Compound; Space group; Case; Theory; Volume [Å3/atom]; lab value
triclinic HgTlF₆; P1̄, No. 2; -; HSE06+D3(BJ); 16; -
tetragonal YHfIr₂; P4/mmm, No. 123; -; PBEsol; 18; -
Cd3S2Se; R3m; -; r2SCAN; 27; -
rhombohedral CaHgI₂; R3̄m, No. 166; +1.5% biaxial strain in the (11-20) plane; PBEsol; 41; -
NiAs-type barium monoxide; -; -3% biaxial strain in the (11-20) plane; HSE06; 20; -
β-GaSe; P63/mmc; +1% biaxial strain in the (10-10) plane; HSE06+D3; 26; unstrained GaSe (P63/mmc): volume = 24.24 Å³/atom (diffraction)
GaAl2As3; I-4m2; -2.4% biaxial strain in the (110) plane; r2SCAN; 22; -
InAlPb2; P4/mmm; -; PET-MAD-S 1.6 (machine-learned potential); 27; -
tetragonal Ni₂CuAl; P4/mmm, No. 123; -; r2SCAN+rVV10; 11; -
tetragonal AuCu₂In; P4/mmm, No. 123; -; LDA; 15; -
hexagonal K₄Na₂AsBi; P6̄m2, No. 187; -; r2SCAN+rVV10; 35; -
Rb4HCl2Br; P2/m; -; PBEsol; 35; -
monoclinic TaGeSi; C2/c, No. 15; -; optB88-vdW; 16; -
tetragonal BaMgIn₃; I4̄m2, No. 119; -1% biaxial strain in the (001) plane; HSE06; 29; -
Sc2PdAg; P4/mmm; -; vdW-DF-cx; 18; -
monoclinic AlB₂N₃; Cm, No. 8; at 5 GPa; rev-vdW-DF2; 8; -
orthorhombic Cd₃ZnTe₃S; Pmm2, No. 25; -2% uniaxial strain along [001]; PET-OMat-S (machine-learned potential); 32; -
trigonal Ta₄W₅; P3̄m1, No. 164; -; PBEsol; 16; -
hexagonal LaHfAu₂Ga₂; P6̄m2, No. 187; -; PBEsol; 20; -
trigonal ordered Ga₀.₈₇₅Al₀.₁₂₅S; P3m1, No. 156; -; rVV10; 22; -
rhombohedral ordered AlP₀.₇₅As₀.₂₅; R3̄m, No. 166; -; HSE12s; 16; -
BaSi2; I41/amd; -; r2SCAN; 26; BaSi2 (P-3m1): volume = 25.20 Å³/atom (diffraction)
Ga2AlP2As; Imm2; -; GFN1-xTB (tight binding); 22; -
tetragonal SrMgO₂; P4/nmm, No. 129; -; SevenNet-l3i5 (machine-learned potential); 14; -
triclinic InPOTeSe₂; P1, No. 1; -; r2SCAN; 28; -
ZrMo2O8; C2/c; -1.5% uniaxial strain along [001]; PET-OMAD-S (machine-learned potential); 13; unstrained ZrMo2O8 (C2/c): volume = 13.00 Å³/atom (diffraction)
Rb4SeTe; R-3m; -1.2% biaxial strain in the (11-20) plane; PBEsol; 45; -
cubic ZrCu₂Ga; Fm3̄m, No. 225; -; PET-OMAD-S (machine-learned potential); 15; -
Sn2PbSi; I-42d; -2% uniaxial strain along [110]; PBEsol; 32; -
triclinic AuGaTe₂; P1, No. 1; -0.5% biaxial strain in the (001) plane; rVV10; 30; -
orthorhombic Mg₂ZnGa₅; Cmmm, No. 65; -; r2SCAN; 17; -
triclinic Ba₄BiSb₃O₁₀; P1, No. 1; -; SevenNet-0+D3(BJ) (machine-learned potential); 18; -